Simulation summary

Compound	Space group	Case	Theory	Remark	Result	observed
ordered Cs0.25Na0.25Li1.5Si2O5	P1, #1	no spin	r2SCAN+rVV10	-	density 2.58 g/cm³; cohesive energy 5.79 eV/atom	-
C11Hf6Sc6Ti4	R-3m, #166	-	r2SCAN	-	formation energy -0.82 eV per atom	-
AuGa4Ni	P4/mmm, #123	-	r2SCAN	-	magnetic moment 0.00 μB per atom	-
GaSbTa (001)	P4/nmm, #129	-	PBEsol	-	surface energy 0.97 J/m²	-
ordered Ge0.5Si2.5N4	Pm, #6	-	r2SCAN	-	magnetic moment 0.00 μB per atom	-
Sm3Sc2Pt3	P63/mcm	-	r2SCAN	-	shear modulus 20 GPa; Young's modulus 56 GPa	-
MoSiTa2	P4_2/n, #86	-	r2SCAN	-	volume 16.3 Å³ per atom	-
B2CsIr2 (101)	Fddd, #70	-	r2SCAN+rVV10	-	work function 3.04 eV	-
FePd4	C2/m, #12	-	r2SCAN	-	largest atomic moment 3.44 μB; magnetisation 0.73 T; size of the spin polarisation at Fermi level 66 %; lead of parallel spins over the best other order 15 meV per magnetic atom	-
gallium antimonate	I4_1md, #109	-	r2SCAN	-	electronic permittivity by r2SCAN 4.08	-
Li6Nb2O7	P-1	-	r2SCAN	-	density 3.83 g/cm³; energy above competing phases 66 meV/atom; cohesive energy 5.25 eV/atom	-
magnesium bismuthate	I4/m, #87	-	r2SCAN	-	bulk modulus 76 GPa	-
LaVO4	I41/a	-	r2SCAN+rVV10	-	bulk modulus 140 GPa	LaVO4 (P21/c): bulk modulus 106 GPa (equation of state)
AlC29NSi29	P31m, #157	C vacancy	the study of a defect (r2SCAN, against HSE06's band edges)	-	defect's formation energy in mid-gap, under the growth that favours it 2.94 eV	-
MgO6PdTe (013)	Pnc2, #30	-	r2SCAN	may be polar	surface energy 1.33 J/m²	-
BMgO4Sc	Pmc2_1, #26	-	a hybrid's calculation of manganese's light (HSE06 ΔSCF on r2SCAN+U's structure, scaled to measurement)	-	energy of Mn²⁺'s emission 1.68 eV	-
SrBi4S7	Cm	-	r2SCAN+rVV10	-	formation energy -0.77 eV per atom	-
CuAu-ordered In0.5Al0.5As	-	-	r2SCAN+rVV10	-	formation energy -0.47 eV per atom	-
AgAlCs4Ge2Se8	C2, #5	-	HSE06+D3	-	calculated band gap 2.41 eV	-
Ag3Ge3P6Pb2	I-43m, #217	-	r2SCAN	-	calculated band gap 0.73 eV	-
H2O2Zn3	P-4m2, #115	-	r2SCAN	-	volume 11.3 Å³ per atom	-
chudobaite (Mg5(HAsO4)2(AsO4)2·10H2O)	-	-	HSE06	-	calculated band gap 6.18 eV	-
Hf2N3Th	P-3m1, #164	-	r2SCAN	-	calculated band gap 0.00 eV	-
MnTiN2	Pna21	-	r2SCAN	-	calculated least direct gap 1.52 eV	-
La4Mo6O23Te	P1, #1	-	r2SCANh	-	volume 15.7 Å³ per atom	-
Bi2NSc2	P-3m1, #164	-	r2SCAN	-	density 7.82 g/cm³; cohesive energy 4.56 eV/atom; states at Fermi level 0.296 per eV per atom	-
Ca8Ga12O27	Cmm2, #35	-	HSE06	-	formation energy -2.31 eV per atom	-
Al3Si5Ti4	Amm2, #38	-	r2SCAN	-	magnetic moment 0.00 μB per atom	-
ordered In0.8Ga0.2As (100)	I-4m2, #119	-	r2SCAN+rVV10	-	surface energy 0.71 J/m²	-
SnTe36Zn35 (11-20)	P3m1, #156	-	r2SCAN+rVV10	-	surface energy 0.38 J/m²	-
AlGaO3	P2/c, #13	-	HSE06	-	calculated band gap 5.94 eV	AlGaO3 (alloy, R-3c): band gap 6.45 eV (film, XPS energy-loss onset)
AlBr6Y	C2/c, #15	-	an estimate of Ce³⁺'s light (PBEsol ΔSCF and a learned potential's force constants, scaled to measurement)	-	estimated energy of Ce³⁺'s 5d-4f emission 3.38 eV	-